monoclinic Ra4AcThMo2O12 [Pm] was studied in hybrid DFT (HSE06), where its volume per atom equals 17.1 Å³ per atom.

Within r2SCAN+U, NiFe2TaO6 [P1] is found to have a volume per atom of 10.7 Å³ per atom.

orthorhombic Pd2SnBi2 [Pnma] was studied in r2SCAN+rVV10, where its volume per atom equals 23.3 Å³ per atom.

Within DFT (r2SCAN), LiAg2VO4 [Pmn21] is found to have a volume per atom of 13.2 Å³ per atom.

cubic Ba2ZnMoO6 [Fm-3m] was studied in DFT (r2SCAN), where its volume per atom equals 13.3 Å³ per atom.

V10Si3O16 [R-3m] was studied in r2SCAN+U, where its volume per atom equals 10.2 Å³ per atom.

monoclinic Ca3TiOS4 [Cm] was studied in DFT (r2SCAN), where its volume per atom equals 20.6 Å³ per atom.

monoclinic Ga7Ge2 [C2/m] was studied in DFT (r2SCAN), where its volume per atom equals 20.1 Å³ per atom.

Within hybrid DFT (HSE06), monoclinic Ca2NbMoO6 [P2_1/c] is found to have a volume per atom of 12.1 Å³ per atom.

Within r2SCAN+rVV10, triclinic Sc2Au3P4 [P-1] is found to have a volume per atom of 20.0 Å³ per atom.

Within r2SCAN+rVV10, Zr(CO3)2 [P21/c] is found to have a volume per atom of 12.2 Å³ per atom.

Within r2SCAN+rVV10, trigonal Ag3RuCl6 [P-31c] is found to have a volume per atom of 21.8 Å³ per atom.

Sr2BeIrO6 [Fm-3m] was studied in DFT (r2SCAN), where its volume per atom equals 11.1 Å³ per atom.

Within r2SCAN+rVV10, trigonal Al2HfSe5 [P3m1] is found to have a volume per atom of 23.9 Å³ per atom.

zeolite Li-ABW (LiAlSiO4·H2O) was studied in r2SCAN+rVV10, where its volume per atom equals 10.4 Å³ per atom. In the lab, it shows a volume of 10.55 Å³/atom (diffraction).

triclinic BaRh2SiS6 [P-1] was studied in DFT (r2SCAN), where its volume per atom equals 22.1 Å³ per atom.

Within r2SCAN+U, rhombohedral NaCo(CO3)2 [R-3] is found to have a volume per atom of 9.7 Å³ per atom.

Within DFT-PBEsol, TiTa3O8 [Immm] is found to have a volume per atom of 11.4 Å³ per atom.

tetragonal Ba5YbIn4F24 [P4/m] was studied in DFT (r2SCAN), where its volume per atom equals 14.6 Å³ per atom.

Within r2SCAN+U, NiCoIr2O6 [R3] is found to have a volume per atom of 10.4 Å³ per atom.

Within DFT (r2SCAN), cubic LiAl2O4 [Fd-3m] is found to have a volume per atom of 9.3 Å³ per atom.

hexagonal ScAs3S6 [P6_3] was studied in r2SCAN+rVV10, where its volume per atom equals 25.8 Å³ per atom.

Within r2SCAN+rVV10, monoclinic Fe3VS4 [Cc] is found to have a volume per atom of 14.9 Å³ per atom.

Within r2SCAN+rVV10, orthorhombic Sb2O3 [Pnma] (spin-unpolarized) is found to have a volume per atom of 17.2 Å³ per atom. Experimentally, Sb2O3 (Fd-3m) has a volume of 17.10 Å³/atom (diffraction).

Within r2SCAN+rVV10, orthorhombic TiSn3Sb5 [Pmmm] is found to have a volume per atom of 27.1 Å³ per atom.

Within DFT (r2SCAN), monoclinic Nb7C2 [C2/m] is found to have a volume per atom of 15.6 Å³ per atom.

GaAl2BN4 [Pc] was studied in DFT (r2SCAN), where its volume per atom equals 10.1 Å³ per atom.

Within r2SCAN+rVV10, monoclinic Zn2ZrS4 [Cm] is found to have a volume per atom of 20.6 Å³ per atom.

rhombohedral MnFe2O4 [R-3] was studied in DFT (r2SCAN), where its volume per atom equals 13.9 Å³ per atom. Experiment gives MnFe2O4 (Fd-3m) a volume of 10.96 Å³/atom (diffraction).

orthorhombic CrHfO5 [Pnna] was studied in r2SCAN+rVV10, where its volume per atom equals 12.5 Å³ per atom.

monoclinic Hf2Si3Bi2 [P2_1/c] was studied in r2SCAN+rVV10, where its volume per atom equals 21.5 Å³ per atom.

orthorhombic HfTiON2 [Ibca] was studied in r2SCANh, where its volume per atom equals 11.5 Å³ per atom.